DFT results

## MnFe3 (space group P2/m), +2.25% shear strain between [001] and [010]
LDA (VWN) results
near-Fermi-level density of states (DOS, window half-width ≈ 0.2 eV): 1.177 states/eV per atom
mean Fermi velocity ⟨v_F⟩: 2.572 10⁵ m/s
near-E_F spin polarization: 36.80 %
maximum local spin moment: 2.063 Bohr magnetons

## Sc2Y2AlN5 (space group R3m), same cell size and shape as Sc2In2AlN5
r2SCAN results
calculated smallest direct gap: 1.260 eV

## Bi2ScAlO6 (space group P4/mmm)
PBE results
lattice parameter a: 5.521 Å
lattice parameter c: 3.977 Å
calculated density: 8.025 g/cc
mean nearest-neighbour (NN) spacing: 2.078 Å

## Cs3Cr2O2F7 (space group C2/c)
r2SCAN results
maximum local spin moment: 2.090 Bohr magnetons

## ordered Ta0.5Nb0.5C (space group Cm)
PET-MAD-S 1.6 (machine-learned potential) results
atomic volume: 11.2 A^3/atom

## ordered AlP0.25As0.5Sb0.25 (space group Pmm2), under uniaxial strain of +0.5% in the [001] direction
MACE-MPA-0 (machine-learned potential) results
energy difference ΔE with respect to the unstrained lattice: 0.114 meV/atom
σ (uniaxial, tension positive): 0.308 GPa

## La2PbSnO6 (space group I4/m)
PBE results
direction-averaged hole mass m_h (harmonic mean): 0.821 m₀

## Sr3HfTi2O9 (space group P4/mmm), under uniaxial strain of -2.4% in the [001] direction
r2SCAN results
conduction-band effective mass: 0.68 m₀

## B4N3P (space group P-6m2)
rev-vdW-DF2 results
formation enthalpy: -0.31 eV per atom

## ZrTiWSi6 (space group P2)
optB88-vdW results
near-Fermi-level density of states (DOS, window half-width ≈ 0.2 eV): 0.258 states/eV per atom

## HgBe3S3Se (space group P3m1)
MACE-MPA-0 (machine-learned potential) results
remark: without LO-TO splitting
highest-frequency Γ mode without LO–TO splitting: 575 cm⁻¹

## Al (space group I41/amd)
PBE results
near-Fermi-level density of states (DOS, window half-width ≈ 0.2 eV): 0.499 states/eV per atom
mean Fermi velocity ⟨v_F⟩: 13.71 10⁵ m/s
Drude plasma energy ħω_p averaged over directions: 12.44 eV
ħω_p,ab: 12.04 eV
ħω_p,c: 13.20 eV
direction-averaged ρλ: 4.810 10⁻¹⁶ Ω m²
expt.: Al (Fm-3m): plasma energy 15.2 eV (from fit of measured dielectric function to free-electron model, optical), plasma energy 15 eV, plasma energy 12.5 eV (298 K, intraband Drude strength, optical), product of resistivity and mean free path 7.6 10⁻¹⁶ Ω m² (single crystal, by Fuchs' model, residual resistivity against thickness)

## MnCo3 (space group R-3m)
revPBE results
magnetic moment per atom: 2.02 μ_B/atom
expt.: Co0.75Mn0.25 (alloy, Fm-3m): saturation moment per atom 0.5 μB (magnetisation)

## CrB-type calcium monosilicide, at 4 gigapascals
PBEsol results
near-Fermi-level density of states (DOS, window half-width ≈ 0.2 eV): 0.459 states/eV per atom
melting point: 1732 K
expt.: CaSi (Cmcm) at ambient pressure: melting point 1324 °C, or 1597 K

## hcp Li (space group P63/mmc), +1.8% shear strain between [11-20] and [1-100]
PET-OMat-S (machine-learned potential) results
energy difference ΔE with respect to the unstrained lattice: 0.050 meV/atom
shear component of the stress tensor: 0.058 GPa

## CoBiTe (space group P2/m)
PBE results
near-Fermi-level density of states (DOS, window half-width ≈ 0.2 eV): 0.559 states/eV per atom